First-principles data

LAK predicts that Li₈O₆Pt (R-3) (P = 2.5 GPa) has a cell volume per atom of 8 Å3/atom. LDA gives germanium telluride (Ibam) a cell volume per atom of 34 Å3/atom. As measured, GeTe (Fm-3m) has a volume of 27.27 Å³/atom (diffraction). MACE-MPA-0 (machine-learned potential) gives ordered Zn₀.₅Cd₀.₅O (P4/mmm) (+3.6% (100) biaxial strain) a cell volume per atom of 13 Å3/atom. PET-OMat-S (machine-learned potential) predicts that tantalum pentoxide (Pmmn) (+0.5% (100) biaxial strain) has a cell volume per atom of 14 Å3/atom. In experiments on unstrained Ta2O5 (Pmmm), the volume is 12.73 Å³/atom (diffraction). PBEsol gives GeSiTiZr (Pmmm) a cell volume per atom of 16 Å3/atom. optB88-vdW gives Hg₂PdZn (Pmm2) (-1.5% (001) biaxial strain) a cell volume per atom of 19 Å3/atom. PET-MAD-S 1.6 (machine-learned potential) predicts that COTiW (R3m) has a cell volume per atom of 11 Å3/atom. PBE gives α-aluminum phosphate (-2% (0001) biaxial strain) a cell volume per atom of 13 Å3/atom. In the lab, unstrained AlPO4 (P3121) shows a volume of 12.86 Å³/atom (diffraction). PBEsol gives Al₂As₅B₂In₄Sb₃ (P1) a cell volume per atom of 25 Å3/atom. GFN1-xTB (tight binding) predicts that N₅NbTi₄ (R-3m) has a cell volume per atom of 9 Å3/atom. PBEsol predicts that ordered Si₀.₅Ge₀.₅ (P3m1) (under uniaxial strain of +3.6% in the [11-20] direction) has a cell volume per atom of 22 Å3/atom. PBE+D3(BJ) predicts that InGa3Te2Se2 (P3m1) (+2% biaxial strain in the (0001) plane) has a cell volume per atom of 29 Å3/atom. PET-MAD-S 1.6 (machine-learned potential) gives Al₅C₃N (P6₃/mmc) (under uniaxial strain of -1% in the [0001] direction) a cell volume per atom of 11 Å3/atom. Measurements on unstrained Al5C3N (P63mc) find a volume of 11.22 Å³/atom (diffraction). PET-OMAD-S (machine-learned potential) gives CaO₆SrW₂ (P4/mmm) a cell volume per atom of 12 Å3/atom. LDA gives ordered Zr₀.₅Ti₀.₅Si₂ (F222) (+2.4% (001) biaxial strain) a cell volume per atom of 15 Å3/atom. r²SCAN predicts that matlockite-type BrFPb (remark: doubtful) has a cell volume per atom of 22 Å3/atom. Experimentally, it has a volume of 22.10 Å³/atom (diffraction).